[PET-OMat-S (machine-learned potential)] NbVN2 [Pmm2], (001) in-plane biaxial strain of +2.25%: volume = 10 Å³/atom
[non-SCC DFTB+LJ (tight binding)] molybdenum disulfide (MoS2), freestanding sheet, under an in-plane biaxial strain of +2%: energy relative to the unstrained cell = 16.36 meV/atom, mean in-plane stress, positive in tension = 4.094 N/m
[MACE-MPA-0 (machine-learned potential)] ZnPb3 [P63/mmc]: volume = 29 Å³/atom
[DFT-PBEsol] Hf2S3Se, freestanding sheet: calculated band gap = 0.7 eV
[DFT-PBE] B2 ruthenium aluminide [Pm-3m]: density of states within about 0.2 eV of the Fermi level = 0.813 states/eV per atom, mean Fermi velocity = 5.455 10⁵ m/s, shear modulus (Hill average) = 106.7 GPa, Young's modulus (Hill average) = 272.9 GPa, elastic constant C11 = 316.6 GPa, elastic constant C12 = 149.8 GPa; vs expt.: shear modulus 106 GPa (polycrystal, experimental column of Table 8), Young's modulus 267 GPa (B2)
[DFT (r2SCAN)] Pd2AuBi [Fm-3m]: density of states within about 0.2 eV of the Fermi level = 0.339 states/eV per atom, mean Fermi velocity = 8.557 10⁵ m/s
[rev-vdW-DF2] PbSnO2 [P4mm], +1.5% [110] uniaxial strain, lateral dimensions fixed: energy relative to the unstrained cell = 1.634 meV/atom, uniaxial stress, positive in tension = 2.116 GPa
[DFT-PBE] Rb3CsCl3I [Pm-3m], +2% strain applied along the [110] axis: hole mass (harmonic mean over directions) = 1.496 m_e, energy relative to the unstrained cell = 0.628 meV/atom, uniaxial stress, positive in tension = 0.257 GPa
[DFT-PBEsol] calcite-type sodium nitrate: shear modulus (Hill average) = 13.51 GPa, Young's modulus (Hill average) = 35.20 GPa, elastic constant C11 = 62.57 GPa, elastic constant C12 = 23.97 GPa, elastic constant C13 = 20.06 GPa; vs expt.: shear modulus 12 GPa (nitratine, single crystal, 298 K, isotropic average), C11 56.81 GPa (ultrasonic), C12 21 GPa (by ultrasonic pulse echo, on a single crystal), C13 19.3 GPa (nitratine, single crystal, 298 K)
[GLLB-SC] Si2N2O [Cmc21], +2.4% uniaxial strain along [100], other dimensions held: hole mass (harmonic mean over directions) = 1.869 m_e
[revPBE] HfZrNbN3 [Imm2], +1.5% biaxial strain in the (100) plane: volume = 12 Å³/atom
[DFT-PBE] rhombohedral antimony [R-3m], at 6 GPa: change in volume = -11.58 %
[DFT (r2SCAN)] Li2ZrTeO6 [R3]: volume = 11 Å³/atom; vs expt.: volume 10.70 Å³/atom (diffraction)
[BLYP] triclinic nickel metavanadate, +2% strain applied along the [001] axis: calculated band gap = 0.7 eV
[DFT-PBEsol] YInH6O6 [P-6] (remark: without LO-TO splitting): top optical phonon = 3637 cm-1
[DFT (LDA)] ScYN2 [P4/mmm] (remark: without LO-TO splitting): top optical phonon = 538 cm-1